Simulation summary

When LiAlF4 (R-3m) is calculated with DFT-PBE, the directionally averaged hole effective mass (harmonic mean) is 2.453 m_e. When AlCl12K4Ta (R-3m) (under biaxial strain of +1.6% in the (10-10) plane) is calculated with DFT-PBEsol, the directionally averaged hole effective mass (harmonic mean) is 2.051 m_e, the strain-induced change in total energy is -0.205 meV per atom and the mean biaxial stress (tension positive) is 0.272 GPa. We ran DFT (r2SCAN) on Pb2Se6SnZr (Cm) (shear strain of +2.25% between the [100] and [010] directions) and found that its directionally averaged hole effective mass (harmonic mean) is 1.130 m_e, its strain-induced change in total energy is 0.576 meV per atom and its shear stress component is 0.239 GPa. We ran DFT-PBEsol on BaHf2O6Pb (P4/mmm) (shear strain of +1.8% between the [100] and [001] directions) (remark: doubtful) and found that its directionally averaged hole effective mass (harmonic mean) is 1.504 m_e. When AlCuO6Ti2 (R3) (under biaxial strain of -2.25% in the (0001) plane) is calculated with r2SCAN+D3(BJ)-ATM (remark: doubtful), the directionally averaged hole effective mass (harmonic mean) is 3.949 m_e. When wurtzite ILi (under biaxial strain of -2.25% in the (0001) plane) is calculated with GLLB-SC, the directionally averaged hole effective mass (harmonic mean) is 0.977 m_e. We ran DFT (LDA) on ScBi2FeO6 (R3) (+2% biaxial strain in the (0001) plane) (remark: not the ground state; doubtful) and found that its directionally averaged hole effective mass (harmonic mean) is 3.384 m_e. When trirutile-type MgO6Ta2 (under 16 GPa pressure) is calculated with WC, the directionally averaged hole effective mass (harmonic mean) is 1.792 m_e. When F6KMg2Rb (Fm-3m) is calculated with DFT-PBEsol (remark: doubtful), the directionally averaged hole effective mass (harmonic mean) is 2.461 m_e. We ran GLLB-SC on Hf3Si3N8 (C2) (remark: doubtful) and found that its directionally averaged hole effective mass (harmonic mean) is 3.108 m_e. We ran r2SCAN+rVV10 on BN (P-6m2) (remark: doubtful) and found that its directionally averaged hole effective mass (harmonic mean) is 0.930 m_e. We ran DFT-PBEsol on CdMnSe2 (Pm) (remark: doubtful) and found that its directionally averaged hole effective mass (harmonic mean) is 0.401 m_e. We ran DFT-PBE on Al7As4Sb3 (R3m) ((0001) in-plane biaxial strain of +1%, no out-of-plane cell relaxation) and found that its directionally averaged hole effective mass (harmonic mean) is 0.229 m_e, its strain-induced change in total energy is 2.247 meV per atom and its mean biaxial stress (tension positive) is 1.366 GPa. We ran DFT-PBE on MgO3Ti (C2/m) and found that its directionally averaged hole effective mass (harmonic mean) is 2.209 m_e. We ran r2SCAN+D3(BJ) on MoSe4W (P-6m2) (under biaxial strain of +1% in the (0001) plane) and found that its directionally averaged hole effective mass (harmonic mean) is 0.814 m_e, its strain-induced change in total energy is 3.078 meV per atom and its mean biaxial stress (tension positive) is 2.366 GPa. We ran GFN1-xTB (tight binding) on GeSi3 (Cm) (uniaxial [100] strain of +0.75%) and found that its directionally averaged hole effective mass (harmonic mean) is 0.256 m_e, its strain-induced change in total energy is 0.454 meV per atom and its σ (uniaxial, tension positive) is 0.858 GPa. When orthorhombic GeS is calculated with rSCAN, the directionally averaged hole effective mass (harmonic mean) is 0.540 m_e. In experiments on it, the hole mass is 1.59 m_e (orthorhombic layered, along b, 77 K, ARPES). We ran GLLB-SC on GeO8Si2Sn (P1) (under biaxial strain of +1% in the (001) plane) (remark: doubtful) and found that its directionally averaged hole effective mass (harmonic mean) is 3.271 m_e. We ran DFT-PBE on Al3As4Ga (P-43m) and found that its directionally averaged hole effective mass (harmonic mean) is 0.184 m_e. We ran PBE+D3 on Cd4Se3Te3Zn2 (Cm) (uniaxial [010] strain of -3.6%) and found that its directionally averaged hole effective mass (harmonic mean) is 0.130 m_e. We ran optB88-vdW on Hf2N8Si3Zr (P1) (under biaxial strain of -1% in the (010) plane) and found that its directionally averaged hole effective mass (harmonic mean) is 1.462 m_e. When MoW3S6Se2 (Cm) (+1.6% uniaxial strain along [001]) is calculated with PBE+D3(BJ), the directionally averaged hole effective mass (harmonic mean) is 0.685 m_e, the strain-induced change in total energy is 2.987 meV per atom and the σ (uniaxial, tension positive) is 3.409 GPa. When Cu2O2Pb (C2/c) (shear strain of +2.25% between the [001] and [010] directions) is calculated with mBJ, the directionally averaged hole effective mass (harmonic mean) is 2.305 m_e. When CoFeO6Sb2 (R3) is calculated with DFT-PBE (remark: doubtful), the directionally averaged hole effective mass (harmonic mean) is 1.575 m_e.